crystal & symmetry & system & functional & remark & result & observed \\
\hline
BaMgAsBr & P4/nmm & +2% biaxial strain in the (110) plane & DFT-r2SCAN & - & energy relative to the unstrained cell 5.107 meV/atom; mean in-plane stress, positive in tension 1.341 GPa & - \\
BaO$_3$W & Pm$\bar{3}$m & - & DFT-HSE06 & - & density of states within about 0.2 eV of the Fermi level 0.287 states/eV per atom & - \\
ReNb$_{2}$ZrS$_{8}$ & No. 156 & -0.8% biaxial strain in the (0001) plane & rVV10 & - & lattice constant a 3.384 Å; lattice constant c 24.30 Å; density 4.958 g/cm³; mean distance to the nearest neighbour 2.500 Å; shortest distance from Re to its first shell of neighbours 2.439 Å; longest distance from Re to its first shell of neighbours 2.440 Å & - \\
wurtzite CdSe & P6$_3$mc & +1.6% (11$\bar{2}$0) biaxial strain & DFT-r2SCAN & - & volume 29.4 Å³ per atom & unstrained CdSe (P63mc): volume = 28.05 Å³/atom (diffraction) \\
VNi & P4/nmm & - & WC & - & density of states within about 0.4 eV of the Fermi level 0.957 states/eV per atom & - \\
N$_2$Pt & Pa$\bar{3}$ & - & DFT-r2SCAN & - & energy of formation 0.35 eV per atom & - \\
CsKScBiTe4 & P2/m & - & DFT-PBEsol & - & volume 35.6 Å³ per atom & - \\
TaNb3C4 & Pm-3m & - & DFT (LDA) & - & volume 10.8 Å³ per atom & - \\
In2PbICl5 & P1 & - & DFT (LDA) & doubtful: it includes the strain energy of another functional's geometry & energy of mixing from In2PbI6 and In2PbCl6 in the R3 structure 10.73 meV/atom & - \\
PSSe$_2$Zn & P$\bar{1}$ & - & HSE06+D3(BJ) & - & lowest optical phonon at the zone centre (negative if imaginary) 50.57 cm⁻¹ & - \\
Al$_2$S$_4$Sr & I422 & - & rev-vdW-DF2 & - & volume 23.4 Å³ per atom & - \\
As$_3$PSn$_4$Sr$_4$ & Cm & - & MACE-MPA-0 (machine-learned potential) & - & volume 28.6 Å³ per atom & - \\